Simulation summary

Task: estimate the r2SCAN meta-GGA result for the (201) face of tetragonal Ta2N (tantalum nitride) (space group P4_2/mnm).
Answer: work function φ 3.6 eV

Q: What does r2SCAN meta-GGA give for johannsenite (CaMnSi2O6)?
A: The largest local moment is 4.18 μB, the μ_0M_s is 0.00 T and the energy of the lowest non-ferromagnetic order relative to the ferromagnetic state is -13 meV per magnetic atom.

Q: What does r2SCAN meta-GGA give for hexagonal Zr2TiAl3 intermetallic (space group P6_3/mmc)?
A: The total magnetic moment per atom is 0.1 Bohr magnetons per atom.

Task: estimate the HSE06 hybrid DFT result for tetragonal AgCuZnSiTe4 (space group I-4).
Answer: calculated smallest valence-to-conduction band separation at the same k-point 1.64 eV, mass per unit volume 5.66 g/cc and energy relative to competing phases -14 meV/atom

Q: What does r²SCAN+rVV10 give for the (001) face of tetragonal SmBi2O4Br (space group P4/mmm) (remark: 4f levels left out)?
A: The electron affinity (semilocal DFT) is 5.41 eV and the ionisation potential from a semi-local functional is 7.05 eV.

Task: estimate the r2SCAN meta-GGA result for the (-111) surface of LuIn24Al7N32 (space group P1).
Answer: surface energy σ 1.5 J m⁻²

Task: estimate the r²SCAN+rVV10 result for the (001) face of monoclinic Na2Th3Te6 (sodium thorium telluride) (space group C2/m).
Answer: work function φ 2.4 eV

Task: estimate the r2SCAN meta-GGA result for tetragonal Nb5AlSn2 intermetallic (space group I4/mcm).
Answer: shear modulus μ 82 GPa and elastic modulus 211 GPa

Q: What does r²SCANh give for YBi3Ta12O36 (space group Cm)?
A: The total magnetic moment per atom is 0.0 Bohr magnetons per atom.

Q: What does r2SCAN meta-GGA give for the (010) face of orthorhombic Y4SbTe3 (space group Cmmm)?
A: The surface energy σ is 0.4 J m⁻².

Task: estimate the r2SCAN meta-GGA result for the (013) face of orthorhombic Fe2CuGe2 (iron copper germanide) (space group Pmma).
Answer: surface energy σ 1.5 J m⁻²

Task: estimate the r2SCAN meta-GGA result for CrB-type VB (space group Cmcm) (face: (0 1 0)).
Answer: contribution of {010} to the surface area of the equilibrium crystal shape (ECS) 4 %

Q: What does r2SCAN meta-GGA give for a neutral vacancy on the O sublattice (VO) in monoclinic NaDyO2 (sodium dysprosium oxide) (space group C2/c) (at the O-rich extreme)?
A: The formation enthalpy is 7.1 eV.

Q: What does r2SCAN meta-GGA give for HfZr2N (space group Cmc21)?
A: The lowest principal value of ρe-ph at room temperature from the r2SCAN functional is 38.78 micro-ohm cm, the resistivity anisotropy ρ_max/ρ_min (r2SCAN) is 3.53, the r2SCAN electron-phonon resistivity at 77 K in the Ziman approximation is 8.19 micro-ohm cm, the phonon-limited (1/ρ)(dρ/dT) at room temperature from r2SCAN is 0.386 % per K, the r2SCAN Drude scattering time τ at room temperature is 12.2 fs and the plasma energy ħω_p (r2SCAN) is 2.54 eV.

Task: estimate the r2SCAN meta-GGA result for orthorhombic Sc5SbSe4 (space group Immm).
Answer: calculated electronic band gap 0.0 eV

Task: estimate the r2SCAN meta-GGA result for WC-type OsB.
Answer: shear modulus μ 233 GPa and elastic modulus 579 GPa

Task: estimate the HSE06 hybrid DFT result for trigonal SmCuS2 (samarium copper sulfide) (space group P3m1).
Answer: heat of formation -1.6 eV per atom

Q: What does r²SCAN+rVV10 give for monoclinic Sc8Te3 (scandium telluride) (space group C2/m) (remark: the magnetic order is undecided)?
A: The largest local moment is 0.14 μB, the μ_0M_s is 0.01 T, the absolute value of the spin polarization at EF is 6 % and the energy of the lowest non-ferromagnetic order relative to the ferromagnetic state is 2 meV per magnetic atom.

Task: estimate the r2SCAN meta-GGA result for the (102) surface of AgCd2GaS4 (space group I-42m).
Answer: surface energy σ 0.5 J m⁻²

Q: What does HSE06 hybrid DFT give for orthorhombic La3GaOS5 (space group Pnma)?
A: The calculated electronic band gap is 2.0 eV.
Measurements on it find a band gap of 2.3 eV (diffuse reflectance).

Q: What does r2SCAN meta-GGA give for monoclinic K2HfF6 (potassium hafnium fluoride) (space group C2/c)?
A: The calculated electronic band gap is 7.2 eV.

Q: What does RPA, on RPBE's structures give for the (111) face of tetragonal TiNi2Rh intermetallic (space group P4/mmm)?
A: The ΔE_ads of CO at the RPA level is -1.68 eV.

Task: estimate the r2SCAN meta-GGA result for half-Heusler LiZnAs (space group F-43m).
Answer: total magnetic moment per atom 0.0 Bohr magnetons per atom

Q: What does HSE06+D3 give for a neutral vacancy on the Se sublattice (VSe) in orthorhombic InAsSe3 (space group Cmc2_1)?
A: The net magnetic moment of the vacancy supercell relative to the pristine supercell is 0.00 μB.